H3 N1 O3 W1 (0 1 0) in Pc was studied in r2SCAN+rVV10, where its E_vac − E_VBM equals 7.59 eV.
Within DFT (r2SCAN), cubic HfO₂ (3 3 1) in Fm-3m is found to have a surface energy σ of 1.29 J m-2.
Within DFT (r2SCAN), Au7 Ca4 Ni1 in P1 is found to have a ΔE_f of -0.68 eV/atom.
NbCoAl in P4122 was studied in DFT (r2SCAN) (remark: the magnetic order is undecided), where its magnetic moment per atom equals 0.56 μ_B/atom.
Within DFT (r2SCAN), PbLu2S4 in Fd-3m is found to have a mean atomic volume of 27.0 Å³ per atom.
Within DFT (r2SCAN), Ag1 C12 Hf16 S8 in R3m is found to have a mean atomic volume of 16.0 Å³ per atom.
Within r2SCAN+U, Al3 Co2 O8 Sc1 in R-3m is found to have a shear modulus of 92 GPa and a Young's modulus of 239 GPa.
Cu3HfSe4 in P-43m was studied in DFT (r2SCAN), where its bulk modulus equals 33 GPa.
Ti₂Ta₂AlC₃ MAX phase was studied in DFT (r2SCAN), where its ΔE_f equals -0.83 eV/atom.
Within DFT (r2SCAN), Co1 Ni7 Si8 (1 0 0) in P-1 (ISPIN = 1) is found to have an E_vac − E_F of 4.69 eV.
KTi2Mo7S18 in P-6m2 was studied in DFT (r2SCAN), where its ΔE_f equals -1.07 eV/atom.
Y4AlSe2 in Cmcm was studied in hybrid DFT (HSE06), where its theoretical bandgap energy equals 0.00 eV.
Within DFT (r2SCAN), DyRh2Ge2 in I4/mmm is found to have a shear modulus of 72 GPa and a Young's modulus of 185 GPa.
Within DFT (r2SCAN), Ba4 Na3 O2 in P4₂/mnm (remark: the magnetic order is undecided) is found to have a max. atomic moment of 0.02 Bohr magnetons, a saturation magnetization of 0.01 T and a magnitude of the spin polarisation of the Fermi-level density of states of 1 %.
Within DFT (r2SCAN), Pd7 Rh1 S8 in P-4 is found to have a mean atomic volume of 17.3 Å³ per atom.
Experimentally, Fe3C (Pnma) has a volume of 9.71 Å³/atom (diffraction). Within OFR2, ε-Fe₃C is found to have a mean atomic volume of 9.9 Å³ per atom.
Al1 B3 O6 in P6₃/mmc was studied in r2SCAN+rVV10, where its density ρ equals 2.29 g/cm^3, its energy relative to competing phases equals 87 meV/atom and its energy of cohesion equals 6.66 eV/atom.
Within r2SCAN+rVV10, Ca3SiO4(O2) in Pnma (no spin) is found to have a theoretical bandgap energy of 4.74 eV.
C2 Mg1 O6 Sc6 in Fm-3m was studied in r2SCANh, where its ΔE_f equals -2.82 eV/atom.
Co6 Li1 Ni4 in P-3m1 was studied in DFT (r2SCAN), where its bulk modulus equals 176 GPa.
Be1 Li1 N4 P1 Sn1 in Pc was studied in hybrid DFT (HSE06), where its theoretical bandgap energy equals 3.62 eV.
NiV2O4 in Imma was studied in DFT (r2SCAN), where its theoretical lowest direct bandgap equals 0.48 eV.
Pr3AlN in Pm-3m was studied in r2SCAN+rVV10, where its mean atomic volume equals 25.4 Å³ per atom.
Within hybrid DFT (HSE06), O40 Ru12 Sr7 in P1 is found to have a theoretical bandgap energy of 1.76 eV.